First-principles data

1. CaTeO4 (P2/c): r2SCAN D_calc 4.876 g/cm^3, mean nearest-neighbour distance 1.964 Å, unit-cell edge length a 5.187 Å, cell length b 5.835 Å, lattice parameter c 5.226 Å, lattice angle β of the conventional cell 94.05 deg
2. AlHf4N4 (I4/m), same cell size and shape as ScHf4N4: PET-OMat-S (machine-learned potential) lowest optical-branch frequency at the BZ center (negative for an imaginary mode) 77.56 cm⁻¹
3. ZnSc2GeN4 (Pm): PBEsol Debye temperature from elastic constants 469.7 K
4. Mg2SiGeAs4 (I-4): PET-OMAD-S (machine-learned potential) polycrystalline shear wave velocity 2.533 km s⁻¹, Debye temperature from elastic constants 292.4 K
5. Sc4Au3In (R-3m): LDA mean atomic volume 18.7 A^3/atom
6. V2MoCr (Fm-3m): r2SCAN mean atomic volume 13.2 A^3/atom
7. VPdS2 (P-6m2): PBEsol (remark: doubtful) phonon resistivity ρph perpendicular to c at room temperature 29.84 micro-ohm cm
8. V2MoRh (Fm-3m): PBEsol (remark: doubtful) average band velocity magnitude at EF 2.596 10⁵ m/s
9. Y2Sc3N5 (C2/m): PET-MAD-S 1.6 (machine-learned potential) bulk elastic modulus 163 GPa
10. CeCuOSe (P4/nmm): BEEF-vdW calculated band gap 0.00 eV
11. Zr4Hf4SiGe3 (I4mm): PBEsol near-Fermi-level density of states (DOS, window half-width ≈ 0.4 eV) 0.673 states/eV per atom, Voigt–Reuss–Hill shear modulus 58.23 GPa, Hill-averaged Young's modulus 151.9 GPa, second-order elastic constant C11 234.4 GPa, second-order elastic constant C12 56.33 GPa, second-order elastic constant C13 76.93 GPa
12. rutile RuO2: HSE12s mean atomic volume 10.1 A^3/atom [observed: volume 10.45 Å³/atom (diffraction)]
13. TiNi2P2 (P-3m1): PBEsol enthalpy of formation -0.87 eV atom⁻¹
14. LiK3S2 (P-4m2): GAM lowest optical-branch frequency at the BZ center (negative for an imaginary mode) -117.5 cm⁻¹
15. Ti2CoAl2 (I4mm): vdW-DF3-opt2 near-Fermi-level density of states (DOS, window half-width ≈ 0.4 eV) 0.815 states/eV per atom
16. In3GaS3Se3 (R3), -3% biaxial strain in the (0001) plane: LDA mean atomic volume 21.5 A^3/atom
17. MoCuAl (I4mm): HSE06 calculated band gap 0.00 eV
18. Cu2Si (Fm-3m): vdW-DF3-opt1 mean atomic volume 13.6 A^3/atom
19. LaSc2F3At6 (Cm): r²SCAN+D3(BJ) (remark: doubtful) effective mass of electrons 0.97 m0
20. HfMoV4 (F-43m): PET-OMat-S (machine-learned potential) enthalpy of formation -0.03 eV atom⁻¹
21. Mo3WO12 (Cm), +2.4% biaxial strain in the (001) plane, other dimensions held: PBEsol E_strain 13.18 meV atom⁻¹, mean in-plane stress σ∥ (positive = tensile) 5.664 GPa
22. NaInS2 (R3m): M06-SX calculated direct band gap 3.131 eV
23. BaSrSi4 (Immm): rev-vdW-DF2 (remark: doubtful: it includes the strain energy of another functional's geometry) enthalpy of formation -0.29 eV atom⁻¹
24. TaNbAgCl12 (P1): BEEF-vdW (remark: doubtful: the average over energy may be far from the value at the Fermi level itself, and can even change the other way) near-Fermi-level density of states (DOS, window half-width ≈ 0.4 eV) 0.224 states/eV per atom
25. V5Cu (Cmmm): optB88-vdW enthalpy of formation 0.08 eV atom⁻¹
26. In4Ga3N3As4 (R3m): r2SCAN enthalpy of formation -0.09 eV atom⁻¹
27. SnSi4C (Imm2): PET-OMat-S (machine-learned potential) mean atomic volume 18.8 A^3/atom
28. Ga4Al2PSb5 (P3m1): r²SCAN+rVV10+SOC calculated band gap 0.00 eV
29. Mg2CdZn2Se5 (R3m), +0.5% biaxial strain parallel to (0001): r2SCAN lowest optical-branch frequency at the BZ center (negative for an imaginary mode) 31.85 cm⁻¹, average high-frequency dielectric constant 5.498, orientationally averaged refractive index in the long-wavelength limit 2.345
30. Y2Ag2Te (P-6m2): HSEsol calculated band gap 0.00 eV
31. CaPtAs (P-6m2), same cell size and shape as LaPtAs: HSE06 near-Fermi-level density of states (DOS, window half-width ≈ 0.2 eV) 0.391 states/eV per atom, average band velocity magnitude at EF 6.902 10⁵ m/s
32. NaCl-type InSe, uniaxial ε_[001] = +3%, ε⊥ = 0: LDA (remark: without LO-TO splitting) ω_max(Γ) 109 cm⁻¹ [observed: unstrained InSe (gamma (layered), R3m): highest zone-centre phonon 227 cm⁻¹ (Raman)]